Ag3SnF8 (C222) was studied in r2SCAN, where its cell volume per atom equals 17.8 Å³ per atom. Within r2SCAN, K4Pd(PO4)2 (#12) is found to have a cell volume per atom of 16.7 Å³ per atom. scandium cobalt germanide (Sc2Co2Ge) (#15) was studied in r2SCAN, where its cell volume per atom equals 15.7 Å³ per atom. Ti4Zn3 intermetallic (#191) was studied in r2SCAN, where its cell volume per atom equals 15.4 Å³ per atom. Within r2SCAN, Y3Mn2Ru4 intermetallic (#2) is found to have a cell volume per atom of 17.9 Å³ per atom. Within r2SCAN, Sc12Co6In intermetallic (#204) is found to have a cell volume per atom of 19.1 Å³ per atom. Within r2SCAN, palladium antimonide (Pd3Sb) (#59) is found to have a cell volume per atom of 16.2 Å³ per atom. Ti8Mo2Rh intermetallic (#12) was studied in r2SCAN, where its cell volume per atom equals 16.2 Å³ per atom. Within r2SCAN+rVV10, C6H6Br2Cl2CuN4 (C2/c) is found to have a cell volume per atom of 13.9 Å³ per atom. Experimentally, it has a volume of 14.90 Å³/atom (295 K, diffraction). Within r2SCAN, V12ZnGe3 (Pmmm) is found to have a cell volume per atom of 13.5 Å³ per atom. rubidium indium bromide (RbIn5Br6) (#12) was studied in r2SCAN+rVV10, where its cell volume per atom equals 36.0 Å³ per atom. Na7PaS6 (R3) was studied in r2SCAN, where its cell volume per atom equals 24.2 Å³ per atom. Within r2SCAN, potassium boride (KB6) (#221) is found to have a cell volume per atom of 10.7 Å³ per atom. lithium yttrium uranium sulfide (Li4Y3US8) (#166) was studied in r2SCAN, where its cell volume per atom equals 20.7 Å³ per atom. Within r2SCAN+U, potassium protactinium neptunium oxide (K3PaNp2O9) (#5) is found to have a cell volume per atom of 16.1 Å³ per atom. Within r2SCAN+U, potassium thallium molybdenum fluoride (K2TlMoF6) (#14) is found to have a cell volume per atom of 18.2 Å³ per atom. Within r2SCAN, BaTbIO6 (#149) is found to have a cell volume per atom of 17.0 Å³ per atom. Within r2SCAN+rVV10, C6H4ClN3O4 (#4) is found to have a cell volume per atom of 10.6 Å³ per atom. As measured, it has a volume of 11.03 Å³/atom (100 K, diffraction). Within r2SCAN, strontium tin molybdenum oxide (Sr2SnMoO6) (#14) is found to have a cell volume per atom of 13.1 Å³ per atom. NbWMo4 intermetallic (#65) was studied in r2SCAN, where its cell volume per atom equals 16.0 Å³ per atom. Within r2SCAN, Sc3Ru3GeP2 (#189) is found to have a cell volume per atom of 15.4 Å³ per atom. calcium cerium protactinium oxide (CaCePa2O8) (#119) was studied in r2SCAN, where its cell volume per atom equals 13.1 Å³ per atom. Within r2SCAN, rubidium ruthenium fluoride (RbRuF5) (#15) is found to have a cell volume per atom of 16.5 Å³ per atom. Within r2SCAN+rVV10, sodium americium selenide (Na2AmSe3) (#12) is found to have a cell volume per atom of 25.6 Å³ per atom.